Within HSE, a neutral Se-on-Te antisite (SeTe) (site 1 of 4) in MgCd7Se4Te4 (No. 156) (pure-element reservoirs, 48-atom supercell) (remark: doubtful: it includes the strain energy of another functional's geometry) is found to have a defect formation energy of -0.40 eV.
Within HSE, In2SiS3 (No. 2) is found to have a computed band gap of 2.03 eV.
The (0001) surface of NiGeO3 (R-3) (18.2 Å film) was studied in HISS, where its computed band gap equals 5.39 eV.
A slab model of the (11-20) surface of Ba2PdGe (~9 Å thick, indexed on the ordered crystal's axes, outermost Pd replaced by Au) was studied in r²SCAN, where its density of states within about 0.2 eV of the Fermi level equals 0.631 states/eV per atom.
A neutral Ga vacancy (next to 1 N) in Ga5AlN3P3 (Cm) (36-atom cell) was studied in r²SCAN, where its computed widest gap near the Fermi level equals 0.307 eV and its computed gap between filled and empty levels equals 0.000 eV.
Within r²SCAN, a neutral O vacancy (next to 1 Hf and 2 Ti) in HfWTi2O8 (C222) (36-atom cell) is found to have a density of states within about 0.4 eV of the Fermi level of 0.342 states/eV per atom, a spin polarisation near the Fermi level of 79.76 %, a net spin moment of the cell of 5.989 μB and a largest spin moment on one atom of 0.817 μB.
B substituting for C in Ti3TaC (C2/m) (1 in 6) was studied in SOGGA11, where its density of states within about 0.4 eV of the Fermi level equals 0.990 states/eV per atom.
ZrNb2Mo (P4/mmm) was studied in r2SCAN-L, where its density of states within about 0.2 eV of the Fermi level equals 1.227 states/eV per atom and its mean Fermi velocity equals 4.123 10⁵ m/s.
AgIn5Te8 (No. 111) was studied in evGW0@r2SCAN, where its computed widest gap near the Fermi level equals 1.127 eV and its computed gap between filled and empty levels equals 1.127 eV. Experimentally, it has a band gap of 1.11 eV (optical).
Within rVV10, In substituting for Mo (next to 2 Mo, 5 Se and 1 Te) in Mo2Se3Te (Pm) (1 in 8) is found to have a substitution energy of 1.52 eV.
Within r2SCAN+D3(BJ), GaTeSiAs (No. 156) (remark: doubtful) is found to have a mean electron mass of 0.11 electron masses.
Within rev-vdW-DF2, Ta4Nb4Mo(110) (No. 139) (13.8 Å thick) is found to have a work function of 4.99 eV.
MgCd2HgTe4 (No. 160) was studied in HSE, where its volume equals 34.9 Å³ per atom.
A P substitutional on S (PS) (site 1 of 2) in Ag2Ga2S3Te (No. 5) (1 out of 12) was studied in r²SCAN, where its substitution energy equals 1.65 eV.
Within r²SCAN, Pd substituting for Cu in SrCuBi (P63/mmc) (1 in 8) is found to have a substitution energy of -0.77 eV.
A neutral missing O atom (Va_O) (site 2 of 3) in V2O5 (No. 43) (28-site supercell, μ_O at the O-rich limit) was studied in HSE (remark: doubtful: the cell isn't fully relaxed), where its defect formation energy equals 4.96 eV.